MnNi3Cl8 in P2/m was studied in r2SCAN+U (remark: the magnetic order is undecided), where its largest atomic moment equals 4.48 μB, its magnetisation equals 0.00 T and its lead of parallel spins over the best other order equals 0.0 meV per magnetic atom.
Within PBE+U, V2O3F in Amm2 is found to have a largest atomic moment of 1.49 μB, a magnetisation of 0.53 T and a lead of parallel spins over the best other order of 10 meV per magnetic atom.
Co3Mg2O6 in C2/m was studied in DFT (r2SCAN), where its largest atomic moment equals 2.38 μB, its magnetisation equals 0.00 T and its lead of parallel spins over the best other order equals -39 meV per magnetic atom.
EuBrCl in P4/nmm was studied in r2SCAN+rVV10, where its largest atomic moment equals 6.91 μB, its magnetisation equals 0.91 T and its lead of parallel spins over the best other order equals 2 meV per magnetic atom.
In experiments on FeCsO2 (Pbca), the ordered moment is 3.9 μB (for Fe, neutron powder diffraction). Within DFT (r2SCAN), FeCsO2 in I-42d is found to have a largest atomic moment of 3.48 μB, a magnetisation of 0.00 T and a lead of parallel spins over the best other order of -488 meV per magnetic atom.
Mn3O10S2 in P-1 was studied in DFT (r2SCAN), where its largest atomic moment equals 3.92 μB, its magnetisation equals 0.00 T and its lead of parallel spins over the best other order equals -8.3 meV per magnetic atom.
Within r2SCAN+rVV10, ULiF6 in R-3 is found to have a largest atomic moment of 0.87 μB, a magnetisation of 0.11 T and a lead of parallel spins over the best other order of 0.0 meV per magnetic atom.
CrPdRbF6 in Pmmm was studied in r2SCAN+U, where its largest atomic moment equals 2.45 μB, its magnetisation equals 0.00 T and its lead of parallel spins over the best other order equals -79 meV per magnetic atom.